[r²SCAN] Sr3Hf2Se7 (I4/mmm, No. 139): directionally averaged hole effective mass (harmonic mean) = 0.604 m0
[TM] CuAsTe (Pbcn, No. 60), on the lattice of CuAsSe: D(E) averaged from about 0.4 eV below to about 0.4 eV above EF = 0.236 states/eV per atom
[HSE06+D3] CH3Cl (Cmc2_1, No. 36), at 3 GPa: lattice parameter a = 5.913 Å, b lattice parameter = 4.729 Å, unit-cell edge length c = 7.096 Å, density = 1.690 g/cc, mean nearest-neighbor separation = 1.220 Å, smallest first-neighbour distance of carbon = 1.083 Å
[PBEsol+DMFT] La2Mn3ZnSn4 (P-4m2, No. 115), on the lattice of La2Mn3ZnGe4: maximum dynamically screened moment of a d shell in the paramagnetic state = 2.768 μB, largest instantaneous d-electron local moment = 3.057 μB
[HSE06] Zn4Te2SSe (Cm, No. 8) (remark: doubtful: it includes the strain energy of another functional's geometry): formation energy = -0.70 eV/atom
[AM05] CrGe2 (P6_222, No. 180) (remark: doubtful: the gap is so narrow that the bands may be inverted): directionally averaged hole effective mass (harmonic mean) = 1.127 m0
[PBEsol] Ti5Fe4Au (P4/mmm): V/N = 13.2 A^3/atom
[LDA] CaGe2S3 (I4/mmm): directionally averaged hole effective mass (harmonic mean) = 0.072 m0
[r²SCAN] WIr8 (I4/mmm, No. 139): lowest optical phonon frequency at Γ (imaginary shown as negative) = 103.9 cm⁻¹
[SevenNet-l3i5 (machine-learned potential)] IrCo5 (C2/m): lowest optical phonon frequency at Γ (imaginary shown as negative) = 72.69 cm⁻¹
[PET-OMat-S (machine-learned potential)] beta-tungsten monoboride (Cmcm, No. 63), -0.8% uniaxial strain along [010]: V/N = 10.5 A^3/atom [lab value: unstrained WB (I41/amd): volume = 10.27 Å³/atom (diffraction)]
[LDA] WMo2SiN2 (P4mm, No. 99): D(E) averaged from about 0.2 eV below to about 0.2 eV above EF = 0.437 states/eV per atom